DFT-HSE06 run on SrF2 (space group P-62m) finished: calculated band gap Eg = 9.04 eV
r2SCAN+U run on InRhPuO6 (space group P-31c) finished: calculated band gap Eg = 0.69 eV
DFT-HSE06 run on Rb2AgBi (space group Cmcm) finished: calculated band gap Eg = 1.33 eV
DFT-HSE06 run on SrCaAgIn (space group F-43m) finished: calculated band gap Eg = 0.00 eV
DFT-HSE06 run on Sr3Fe2OsO9 (space group P-3m1) finished: calculated band gap Eg = 0.63 eV
DFT-r2SCAN run on Y2MnRh3 (space group R-3m) finished: calculated band gap Eg = 0.00 eV
DFT-HSE06 run on C6H4Cl2CoN2 (space group Pnma) finished: calculated band gap Eg = 3.60 eV
DFT-HSE06 run on MoO2 (space group Fm-3m) finished: calculated band gap Eg = 2.62 eV
DFT-r2SCAN run on La3Mg2Au3Al (space group Amm2) finished: calculated band gap Eg = 0.00 eV
DFT-r2SCAN run on MnRh5S8 (space group F-43m) finished: calculated band gap Eg = 0.26 eV
DFT-HSE06 run on Y2MoTe3O12 (space group Pnma) finished: calculated band gap Eg = 4.09 eV
DFT-HSE06 run on TlMg4Mn6O15 (space group R32) finished: calculated band gap Eg = 2.28 eV
GW (G₀W₀@r2SCAN) run on Ba2InAlO5 (space group P6_3/mmc) finished: calculated band gap Eg = 3.94 eV
DFT-HSE06 run on BaZnSb2 (space group Pnma) finished: calculated band gap Eg = 0.00 eV
DFT-HSE06 run on Ba8NSe3S3 (space group R-3m) finished: calculated band gap Eg = 0.24 eV
DFT-HSE06 run on LiCaBO3 (space group Pbca) finished: calculated band gap Eg = 7.04 eV
DFT-HSE06 run on jalpaite (Ag3CuS2) finished: calculated band gap Eg = 0.96 eV [measured: band gap 1.05 eV (room-temperature tetragonal, powder, 300 K, diffuse reflectance)]
DFT-HSE06 run on BiNb2O6 (space group C2/m) finished: calculated band gap Eg = 0.00 eV
DFT-HSE06 run on KZn4Sb3O12 (space group R3) finished: calculated band gap Eg = 3.70 eV
DFT-r2SCAN run on CaRh6Ge3Si (space group P-6m2) finished: calculated band gap Eg = 0.00 eV
DFT-HSE06 run on CaPa2S6 (space group P-31m) finished: calculated band gap Eg = 2.76 eV
DFT-r2SCAN run on Ni2Au2Zn3 (space group C2/m) finished: calculated band gap Eg = 0.00 eV
DFT-HSE06 run on Ca4GeI4 (space group C2/m) finished: calculated band gap Eg = 1.11 eV
DFT-r2SCAN run on Ta6CrAl (space group Pm-3) finished: calculated band gap Eg = 0.00 eV